DFT results

[GGA-PBEsol] Ag, film, in (0001) orientation,, about 7 Å thick, with Co for the outermost Ag: work function φ = 4.46 eV
[r²SCAN] tetragonal HfN2Ti [P4/mmm], Vac(N)^0 (next to 4 Hf and 2 Ti), 32-atom cell, from the pure elements: formation energy = 3.86 eV
[GGA-PBEsol] orthorhombic PdPtSi2(100) [Pmn2_1], 5.3 Å film: work function φ = 4.77 eV
[LDA] rhombohedral BrClN2Zr2 [R3m] (remark: doubtful: it includes the strain energy of another functional's geometry): heat of formation = -2.11 eV atom⁻¹
[GGA-PBEsol] monoclinic S2Se5Sn7(100) [C2/m], 8.4 Å film: surface energy γ = 0.36 J/m²
[GGA-PBEsol] Ge5STe4 [Cm], (010) surface, 6.1 Å film: electron affinity χ = 4.33 eV
[GGA-PBE] cubic AlIn3Sb4 [P-43m] (remark: doubtful): arithmetic mean of the Voigt and Reuss shear moduli = 14.95 GPa, Young's modulus (Voigt–Reuss–Hill average) = 39.86 GPa, Poisson's ratio (Hill) = 0.333, HV (empirical estimate) = 2.257 GPa, isotropic aggregate VP = 3.417 km s⁻¹, transverse sound velocity vt of the polycrystalline aggregate = 1.709 km s⁻¹
[GGA-PBEsol] tetragonal AlFeMo [I4mm]: lowest optical phonon frequency at Γ (imaginary shown as negative) = 248.0 cm^-1
[PET-MAD-S 1.6+D3(BJ) (machine-learned potential)] Sb2STe2 [C2/m], (010) surface, 4.1 Å film: surface energy γ = 0.20 J/m²
[MACE-MPA-0 (machine-learned potential)] rhombohedral C3Nb2Ta2(11-20) [R3m], 4.7 Å film: surface energy γ = 2.82 J/m²
[PET-OMAD-S (machine-learned potential)] sphalerite (SZn): V/N = 19.2 Å3/atom [measured: volume 20.51 Å³/atom (diffraction)]
[GGA-PBEsol] monoclinic CCr2NNb2(010) [P2_1/m], 7.6 Å film (remark: doubtful): surface energy γ = 3.37 J/m²
[rev-vdW-DF2] hexagonal BN [P-6m2], Vac(B)^0 (site 2 of 2), 36-atom cell (remark: doubtful: the moment doesn't fit the electron count, so bands are partly filled on this k-mesh): total spin magnetic moment of the cell = 0.764 Bohr magnetons, maximum local spin moment = 0.157 Bohr magnetons
[LDA] cubic Cl6Tl2W [Fm-3m], Vac(W)^0, 36-atom cell (remark: doubtful): density of states N(E) averaged over approximately EF ± 0.4 eV = 0.300 states/eV per atom
[HSE] beta-Ge3N4(0001) [P6_3/m], 7.7 Å film: calculated minimum vertical band gap = 1.977 eV
[GGA-PBE] Sr2MnSnO6 [P-3m1]: average electron effective mass = 1.35 m₀